DFT results

Experimentally, WSSe (P3m1) has an optical gap of 1.9 eV (film, 1 layer, 0 K, photoluminescence). With DFT-r2SCAN, we obtain for 2H-WSSe ((0001)-plane biaxial strain: +2%, cell clamped out of plane) a computed band-gap energy of 0.87 eV.

When CdS (P63mc) is measured, the electron mass is 0.2 m_e (300 K). With DFT-PBEsol, we obtain for trigonal CdS (cadmium sulfide) (No. 156) an electron effective mass of 0.11 m0.

Calculations on monoclinic Sr2MgTeO6 (No. 12) with DFT-r2SCAN (remark: doubtful: it includes the strain energy of another functional's geometry) yield a ΔEf of -2.61 eV/atom.

With DFT-PBE, we obtain for rhombohedral Hg4ZnS5 (mercury zinc sulfide) (No. 160) ((10-10) biaxial strain, ε = -1.6%) a volume per atom of 25.1 Å³/atom.

With MS2, we obtain for tetragonal CuAgCl2 (copper silver chloride) (No. 115) a computed band-gap energy of 0.39 eV.

Calculations on tetragonal Sr2TiNbO6 (strontium titanium niobium oxide) (No. 123) (+1.6% uniaxial strain parallel to [110]) with LAK yield an electronic density of states near the Fermi level (within about 0.2 eV) of 0.207 states/eV per atom.

With DFT-r2SCAN, we obtain for a freestanding sheet of GeSSe an electron affinity of 5.80 eV.

With DFT-r2SCAN, we obtain for hexagonal SiSn (No. 186) a transverse elastic wave velocity in the polycrystal of 3.073 km/s and a Debye temperature ΘD from the average sound velocity of 337.0 K.

With PET-OMat-S (machine-learned potential), we obtain for monoclinic Al7GaN4P4 (No. 6) (at 6 GPa) a volume per atom of 14.5 Å³/atom.

Calculations on a freestanding sheet of CoCl2 (cobalt chloride) (uniaxial strain of +2% parallel to the shortest primitive vector) with WC yield an ionisation energy of 6.25 eV.

With SCAN, we obtain for CrVBi2 (P-3m1) an electronic density of states near the Fermi level (within about 0.2 eV) of 0.412 states/eV per atom, an average band velocity magnitude at EF of 3.849 10⁵ m/s, a spin polarisation near the Fermi level of 37.67 % and a largest local magnetic moment (spin contribution) of 3.303 μB.

With DFT-PBEsol, we obtain for orthorhombic Mg3Cd2O5 (magnesium cadmium oxide) (No. 71) ((001) biaxial strain, ε = +2%) a unit-cell edge length a of 3.150 Å, a unit-cell edge length b of 4.526 Å, a c lattice constant of 15.64 Å, a crystal density of 5.627 g/cm3, an average nearest-neighbour interatomic distance of 2.160 Å and a shortest Cd–neighbor distance in the first coordination shell of 2.270 Å.

With DFT-r2SCAN, we obtain for monoclinic SnSiO4 (No. 9) (uniaxial strain ∥ [100]: -1.5%, transverse dimensions constant) (remark: doubtful) a hole effective mass (harmonic mean over directions) of 5.091 m0.

Calculations on Fe2Co3Pt3 (P4mm) with PW91 yield a net magnetic moment μ of 1.44 μB per atom.

Calculations on Ga7P4As3 (R3m) with PET-OMat-S (machine-learned potential) yield a volume per atom of 22.1 Å³/atom.

With DFT-PBE, we obtain for monoclinic LaLuTa2O8 (lanthanum lutetium tantalum oxide) (No. 5) ((001) biaxial strain, ε = -1%) (remark: doubtful) an electron effective mass of 1.56 m0.